{"compound": "orthorhombic Cs1 F7 Sc2", "space_group": "Cmmm, orthorhombic", "system": "neutral native F interstitial, 30-atom supercell", "method": "r²SCAN", "largest displacement of a host atom [Å]": 0.918}
{"compound": "hexagonal Co1 Ir5", "space_group": "P-62m, hexagonal", "method": "MACE-MPA-0 (machine-learned potential)", "remark": "not the ground state", "c44 [GPa]": 126.7, "ν (Hill average)": 0.302, "polycrystalline longitudinal sound velocity [km s⁻¹]": 5.229, "v_t (polycrystal) [km s⁻¹]": 2.786, "elastic-constant Debye temperature T_D [K]": 385.1}
{"compound": "tetragonal Ga2 Mg4 N1", "space_group": "I41/amd, tetragonal", "method": "PBEsol", "atomic volume [A^3/atom]": 16.1}
{"compound": "tetragonal Al1 Mn2", "space_group": "I4/mmm, tetragonal", "system": "Mg incorporated on the Mn sublattice, 1/18 substitution", "method": "HSE06", "substitution energy [eV]": -0.07}
{"compound": "hexagonal Ge3 Ti5", "space_group": "P63/mcm, hexagonal", "system": "Nb incorporated on the Ti sublattice (8-fold site), 1/20 substitution", "method": "HSE06", "substitution energy [eV]": 0.22}
{"compound": "A15 Nb3Al", "system": "Ta incorporated on the Nb sublattice, 1/24 substitution", "method": "BEEF-vdW", "average DOS within approximately ±0.4 eV of the Fermi level [states/eV per atom]": 1.260}
{"compound": "monoclinic Au1 Ba1 S3 Sc1", "space_group": "P21/m, monoclinic", "system": "(010) slab, 5.9 Å thick film", "method": "r²SCAN", "computed E_g (direct) [eV]": 1.521}
{"compound": "tetragonal Au2 Ca1 Mg2", "space_group": "P4/mmm, tetragonal", "system": "neutral Au antisite on the Ca site, 30-atom supercell", "method": "HSE06", "remark": "doubtful: the cell's symmetry or starting geometry may have kept it from a lower structure", "average DOS within approximately ±0.4 eV of the Fermi level [states/eV per atom]": 0.357}
{"compound": "orthorhombic ordered W0.6Mo0.4", "space_group": "Fmmm, orthorhombic", "system": "(010) slab, 6.7 Å thick film", "method": "r²SCAN", "γ_surf [J/m²]": 3.39}
{"compound": "triclinic S3 Sc4 Se1 Te1", "space_group": "P-1, triclinic", "method": "PBEsol", "E_f [eV/atom]": -1.80}
{"compound": "rhombohedral Pt1 S6 Sn1 Ti1", "space_group": "R3, rhombohedral", "system": "two-dimensional structure, number of layers: 4", "method": "HSEsol", "m_h* (harmonic average over directions) [m_0]": 3.094}
{"compound": "trigonal Ba3 Mn1 Nb2 O9", "space_group": "P-3m1, trigonal", "observed": "a = 5.812, c = 7.144 Å (diffraction)", "method": "r²SCAN", "a-axis lattice constant [Å]": 5.824, "unit-cell edge length c [Å]": 7.160}